Simulation summary

* trigonal Pb3Hg3Se5Te (No. 156): AM05 enthalpy of formation -0.25 eV/atom
* rhombohedral CdGa4Bi4Se (No. 160): PET-OMAD-S (machine-learned potential) enthalpy of formation -0.06 eV/atom
* tetragonal Ti4AuAg (No. 123): r²SCAN enthalpy of formation -0.22 eV/atom
* monoclinic In3AlP2Sb2 (No. 6): r²SCAN enthalpy of formation -0.32 eV/atom
* monoclinic Ca2La4CoNi3 (No. 8): r²SCAN enthalpy of formation -0.13 eV/atom
* tetragonal Ag2CuAuGa8 (No. 139): r²SCAN+rVV10 enthalpy of formation -0.04 eV/atom
* Cu2CdSiO4 (C2/m): DFT-LDA enthalpy of formation -1.61 eV/atom
* WNi2 (Immm): OFR2 (remark: doubtful: it includes the strain energy of another functional's geometry) enthalpy of formation -0.08 eV/atom
* trigonal YGa2Si2 (No. 164): AM05 enthalpy of formation -0.36 eV/atom
* trigonal Ta2C (No. 162): r²SCAN enthalpy of formation -0.67 eV/atom [experimental value: Ta2C (P-3m1): formation enthalpy = -210 kJ/mol (298.15 K)]
* Ga5In2As4Sb3 (R3m): r²SCAN enthalpy of formation -0.29 eV/atom
* Cr6Al2GaC3 (C2/m): MACE-MPA-0 (machine-learned potential) enthalpy of formation -0.18 eV/atom
* rhombohedral H3OBr (No. 160): MS2 (remark: doubtful: it includes the strain energy of another functional's geometry) enthalpy of formation -0.75 eV/atom
* rhombohedral RbBaSrO6I (No. 146): GGA-PBEsol enthalpy of formation -1.77 eV/atom
* LaTeF (R-3m): SevenNet-0 (machine-learned potential) enthalpy of formation -2.67 eV/atom
* orthorhombic LaNi2PN (No. 63): HSE enthalpy of formation -0.83 eV/atom
* Ti2V2N3 (C2/m): GGA-PBEsol enthalpy of formation -1.53 eV/atom
* tetragonal InGaAsSb (No. 115): r²SCAN enthalpy of formation -0.28 eV/atom
* TiPtCu2 (Cmcm): r²SCAN enthalpy of formation -0.44 eV/atom
* tetragonal SrHN (No. 107): PET-OMAD-S+D3(BJ) (machine-learned potential) enthalpy of formation -0.86 eV/atom
* tetragonal PtAl (No. 129): PET-OMAD-S (machine-learned potential) enthalpy of formation -0.94 eV/atom [experimental value: PtAl (P213): formation enthalpy = -199.9 kJ/mol, or -1.036 eV/atom (quoted from the de Boer and Pretorius compilations)]
* RbGaBrCl2 (P1): r²SCAN+D3(BJ)-ATM (remark: doubtful: it includes the strain energy of another functional's geometry) enthalpy of formation -1.70 eV/atom
* orthorhombic KTlSeS (No. 46): PET-OMAD-S (machine-learned potential) enthalpy of formation -0.63 eV/atom
* tetragonal BaSrZn2 (No. 123): rSCAN (remark: doubtful: it includes the strain energy of another functional's geometry) enthalpy of formation -0.14 eV/atom